We ran rev-vdW-DF2 on Pt (Fm3̄m, cubic) and found that its cell volume per atom is 16 A^3/atom. When Pt (Fm-3m) is measured, the volume is 15.09 Å³/atom (diffraction).
When WReO₆ (P4/mmm, tetragonal) is calculated with PET-OMat-S (machine-learned potential), the cell volume per atom is 14 A^3/atom.
When MgGeSi₂P₄ (I4̄, tetragonal) is calculated with LDA, the cell volume per atom is 20 A^3/atom.
We ran PBEsol on La (I4/mmm) and found that its cell volume per atom is 34 A^3/atom. Experiment gives La (Fm-3m) a volume of 37.03 Å³/atom (diffraction).
We ran PET-OMat-S (machine-learned potential) on Y₂Zn₁₇ (R3̄m, rhombohedral) (uniaxial strain ∥ [0001]: +2.4%) and found that its cell volume per atom is 16 A^3/atom. Measurements on unstrained Y2Zn17 (R-3m) find a volume of 16.07 Å³/atom (diffraction).
When NbW₂Mo₂ (Cm, monoclinic) is calculated with r2SCAN, the cell volume per atom is 16 A^3/atom.
When ordered Si₀.₅Ge₀.₅ (P6₃mc, hexagonal) ((112̄0) in-plane biaxial strain of -4.5%) is calculated with PET-OMAD-S (machine-learned potential), the cell volume per atom is 20 A^3/atom.
When AgCl (F4̄3m, cubic) is calculated with r2SCAN, the cell volume per atom is 27 A^3/atom. Measurements on AgCl (Fm-3m) find a volume of 21.33 Å³/atom (diffraction).
We ran PBE+D3(BJ) on ordered In₀.₅Ga₀.₅S (P6̄m2, hexagonal) and found that its cell volume per atom is 24 A^3/atom.
We ran PET-OMat-S (machine-learned potential) on LuAlO₃ (R3m, rhombohedral) ((0001) in-plane biaxial strain of -2%) and found that its cell volume per atom is 11 A^3/atom.
We ran LDA on ordered Zr₀.₂₅Ti₀.₇₅Se₁.₂₅Te₀.₇₅ (P3m1, trigonal) and found that its cell volume per atom is 23 A^3/atom.
We ran PBE+D3 on LiSbO₂ (P3m1, trigonal) (4 GPa) and found that its cell volume per atom is 14 A^3/atom.
We ran SevenNet-l3i5 (machine-learned potential) on ordered GeS₀.₂Se₀.₄Te₀.₄ (P1, triclinic) and found that its cell volume per atom is 26 A^3/atom.
When Ta2Si (I4/mcm) is calculated with PBE, the cell volume per atom is 16 A^3/atom.
When ordered CoGe₀.₂₅Si₀.₇₅ (R3, rhombohedral) (uniaxial strain ∥ [11̄00]: +2%) is calculated with PBE, the cell volume per atom is 11 A^3/atom.
When h-BN (P63/mmc) (+3% uniaxial strain along [0001]) is calculated with optB88-vdW, the cell volume per atom is 9 A^3/atom. Measurements on unstrained BN (P63/mmc) find a volume of 9.04 Å³/atom (diffraction).